According to r2SCAN meta-GGA, FeNi in R-3m has a density of states N(E) averaged over approximately EF ± 0.2 eV of 0.819 states/eV per atom, an average vF of 3.852 10⁵ m/s, a spin polarization P close to the Fermi level of -68.05 % and a maximum spin magnetic moment on a single atom of 2.772 μB. Experimentally, FeNi (alloy, Fm-3m) has an ordered moment of 2.6 μB (for Fe, neutron diffuse scattering).
According to DFT (PBEsol), Mg₄CdO₅ in I-4m2 (-0.8% biaxial strain in the (001) plane) has an atomic volume of 12.7 Å^3/atom.
According to DFT (PBE), CdLi₆O₄ in P4₂/nmc has an electron effective mass of 0.53 m_e.
According to DFT (PBEsol), Al₄AsP₃ in P-43m (remark: doubtful) has an ε∞ (isotropic average) of 8.606 and a directionally averaged long-wavelength refractive index of 2.934.
At the DFT (PBE) level, CuPt-ordered AlGaAs₂ shows a polycrystalline transverse sound velocity of 3.048 km/s and an elastic Debye temperature θD of 350.8 K.
At the SevenNet-l3i5 (machine-learned potential) level, C15 TaBe₂ (at 9 GPa) shows a compression modulus of 222 GPa.
At the DFT (PBEsol) level, ScInGa2O6 in R3 (at 12 GPa) shows a calculated lowest direct band-gap energy E_dir of 3.364 eV.
At the PET-OMat-S (machine-learned potential) level, MnRhAsBi in P3m1 shows a second-order elastic constant C44 of 35.96 GPa, a νH of 0.346, a longitudinal sound speed in the polycrystalline material of 3.373 km/s, a polycrystalline transverse sound velocity of 1.636 km/s and an elastic Debye temperature θD of 202.9 K.
At the MACE-MPA-0 (machine-learned potential) level, AlGa₂ScO₆ in R3 shows a GH of 84.65 GPa, a Hill-averaged Young's modulus of 220.3 GPa, a second-order elastic constant C11 of 347.2 GPa, a second-order elastic constant C12 of 159.6 GPa, a second-order elastic constant C13 of 103.6 GPa and a second-order elastic constant C33 of 266.4 GPa.
According to MACE-MPA-0 (machine-learned potential), AlSc₅N₆ in P2/m (-3% uniaxial strain along [001]) has a strain energy of 12.89 meV/atom and an axial stress under uniaxial loading (tensile positive) of -12.38 GPa.
At the SevenNet-0 (machine-learned potential) level, HfVO4 in I41md (remark: without LO-TO splitting) shows an ω_max(Γ) of 736 cm-1.
According to optB88-vdW, TaAs in I4₁md has a second-order elastic constant C44 of 82.36 GPa, a νH of 0.278, a longitudinal sound speed in the polycrystalline material of 4.916 km/s, a polycrystalline transverse sound velocity of 2.727 km/s and an elastic Debye temperature θD of 346.3 K.